First-principles data

LiB<sub>3</sub>N [P-3m1, #164] / r2SCANh / theoretical band gap 3.1 eV
Na8TiSb4 [Fd-3m] / r2SCANh / theoretical band gap 1.8 eV
Rb<sub>2</sub>CaSnO<sub>4</sub> [Pnnm, #58] / r2SCAN+rVV10 / theoretical band gap 3.0 eV
BaSF [Cmce, #64] / r2SCAN meta-GGA / theoretical band gap 2.2 eV [expt.: BaSF (C2/m): band gap = 2.7 eV (optical reflectance)]
magnesium tetraboride (MgB<sub>4</sub>) [Pnma, #62] / HSE06 hybrid DFT / theoretical band gap 0.7 eV
Ni9O14 [P-1] / r2SCANh / theoretical band gap 1.6 eV
SnGe<sub>2</sub>Si [R3, #146] / HSE06 hybrid DFT / theoretical band gap 0.3 eV
CdZn<sub>2</sub>BeTe<sub>4</sub> [I-42m, #121] / r2SCAN+rVV10 / theoretical band gap 2.1 eV
NaSr4SnSe4 [P-4] / r2SCAN meta-GGA / theoretical band gap 0.7 eV
NaBaZrSbO<sub>6</sub> [P4<sub>2</sub>/mmc, #131] / r2SCAN meta-GGA / theoretical band gap 4.0 eV
NaCa<sub>3</sub>MnMo<sub>3</sub>O<sub>16</sub> [P-4, #81] / HSE06 hybrid DFT / theoretical band gap 2.3 eV
CuGaCl4 [I-4] / HSE06 hybrid DFT / theoretical band gap 3.9 eV
NASICON Na<sub>4</sub>Hf<sub>2</sub>Si<sub>3</sub>O<sub>12</sub> / HSE06 hybrid DFT / theoretical band gap 6.1 eV
Sr<sub>24</sub>MoSi<sub>7</sub>O<sub>8</sub> [Pm, #6] / HSE06 hybrid DFT / theoretical band gap 0.6 eV
ZnIn<sub>2</sub>SnO<sub>6</sub> [R3, #146] / HSE06 hybrid DFT / theoretical band gap 2.9 eV
KGdHfO<sub>4</sub> [Cmcm, #63] / r2SCAN meta-GGA / theoretical band gap 4.3 eV
AgGa<sub>6</sub>Br<sub>6</sub>Cl<sub>5</sub> [P1, #1] / DD-RSH-CAM with spin-orbit coupling / theoretical band gap 2.9 eV
RaAgAuGeS<sub>4</sub> [P2<sub>1</sub>2<sub>1</sub>2, #18] / HSE06 hybrid DFT / theoretical band gap 2.1 eV
lithium strontium orthosilicate (Li<sub>2</sub>SrSiO<sub>4</sub>) [P3<sub>1</sub>21, #152] / HSE06 hybrid DFT / theoretical band gap 6.5 eV
MnFeGa2 [P4/mmm] / r2SCAN meta-GGA / theoretical band gap 0.0 eV
NaLiMgSnSe<sub>4</sub> [I-4, #82] / HSE06 hybrid DFT / theoretical band gap 3.0 eV
SrZn<sub>3</sub>Ti<sub>4</sub>O<sub>12</sub> [Im-3, #204] / G0W0 with spin-orbit coupling / theoretical band gap 3.8 eV
CuMg<sub>4</sub>V<sub>3</sub>O<sub>12</sub> [I-42d, #122] / an optimally tuned hybrid with spin-orbit coupling / theoretical band gap 3.8 eV
CaAl<sub>2</sub>As<sub>2</sub> [P6<sub>3</sub>/mmc, #194] / HSE06 hybrid DFT / theoretical band gap 0.8 eV
Ta<sub>2</sub>VO<sub>3</sub>(AsO<sub>4</sub>)<sub>3</sub> [Cc, #9] / r2SCAN+D4 / theoretical band gap 2.2 eV
Ge2MoN4 [Imma] / HSE06 hybrid DFT / theoretical band gap 0.0 eV
InGaN2 [Pna21] / DD-RSH-CAM with spin-orbit coupling / theoretical band gap 1.9 eV [expt.: In0.5Ga0.5N (alloy, wurtzite, P63mc): band gap = 1.75 eV (film, 295 K, optical absorption)]
scandium vanadate (ScVO<sub>4</sub>) [P2/c, #13] / r2SCAN+U / theoretical band gap 2.3 eV [expt.: ScVO4 (I41/amd): optical gap = 3.49 eV (77 K, lowest band of the luminescence excitation spectrum)]
Li3Pr2(BO3)3 [P21/c] / HSE06 hybrid DFT (remark: 4f levels left out) / theoretical band gap 6.4 eV
scandium(III) selenide (Sc<sub>2</sub>Se<sub>3</sub>) [Fddd, #70] / HSE06 hybrid DFT / theoretical band gap 1.4 eV [expt.: band gap = 2.13 eV]
Sr<sub>2</sub>GeSiP<sub>4</sub> [I-4, #82] / HSEsol / theoretical band gap 1.5 eV
CuNb<sub>3</sub>O<sub>8</sub> [P2<sub>1</sub>/c, #14] / HSE06 hybrid DFT / theoretical band gap 1.8 eV [expt.: band gap = 1.3 eV (300 K)]